Q: What does PET-OMAD-S (machine-learned potential) give for Hf [Fm-3m]?
A: The Hill-averaged shear modulus GH is 29.96 GPa, the Young's modulus (Voigt–Reuss–Hill average) is 82.40 GPa, the c11 is 124.7 GPa, the c12 is 102.7 GPa, the c44 is 56.90 GPa and the Poisson's ratio from the Hill-averaged bulk and shear moduli is 0.375.
When Hf (P63/mmc) is measured, the shear modulus is 56 GPa (293 K), the Young's modulus is 140 GPa (298 K) and the Poisson's ratio is 0.3 (97.0 wt% Hf, 2.8 wt% Zr).

Task: estimate the DFT (PBEsol) result for rutile GeO2 (under 4 GPa).
Answer: c13 181.6 GPa, c33 557.0 GPa, c44 148.8 GPa, Poisson's ratio from the Hill-averaged bulk and shear moduli 0.270, longitudinal wave velocity of the polycrystalline aggregate 8.345 km/s and speed of sound (shear waves, polycrystal) 4.684 km/s
In experiments on GeO2 (P42/mnm) at ambient pressure, the C13 is 187.4 GPa (single crystal, ultrasonics) and the C33 is 599.4 GPa (single crystal, ultrasonics). In experiments on GeO2 (rutile structure, P42/mnm) at ambient pressure, the C44 is 161.5 GPa (298 K). In experiments on GeO2 (rutile, P42/mnm) at ambient pressure, the longitudinal speed of sound is 8.56 km/s (293 K, Hill average of single-crystal elastic constants, ultrasonic pulse) and the transverse speed of sound is 4.85 km/s (polycrystal). In experiments on GeO2 (tetragonal, P42/mnm) at ambient pressure, the Poisson's ratio is 0.26 (isotropic average).

Q: What does PW91 give for ScGaAl2N4 [P-42m] (+2.4% (001) biaxial strain)?
A: The E(ε) − E(0) is 7.897 meV atom⁻¹ and the mean in-plane stress (negative in compression) is 4.331 GPa.

Q: What does PET-OMAD-S (machine-learned potential) give for Ti2Fe [I4/mcm]?
A: The volume per atom is 14.4 Å³/atom.

Q: What does PET-OMat-S (machine-learned potential) give for antifluorite Na2Te (uniaxial strain ε = -1% along [001])?
A: The volume per atom is 32.8 Å³/atom.
When unstrained Na2Te (Fm-3m) is measured, the volume is 32.60 Å³/atom (diffraction).

Task: estimate the DFT (PBEsol) result for rock-salt KCl [Fm-3m].
Answer: calculated energy gap 5.13 eV
As measured, it has a band gap of 8.5 eV (rock-salt, approximate).

Task: estimate the r2SCAN meta-GGA result for GaBAs2 [P-4m2] (+2.4% (001) biaxial strain).
Answer: unit-cell parameter a 3.749 angstrom, c lattice constant 5.280 angstrom, mass per unit volume 5.154 g/cm^3, mean distance to the closest neighbouring atom 2.245 angstrom, smallest first-neighbour distance of gallium 2.404 angstrom and maximum distance from Ga to its first-shell neighbors 2.404 angstrom

Task: estimate the LAK result for YAg2Sn [Fm-3m].
Answer: formation energy from the elements -0.24 eV atom⁻¹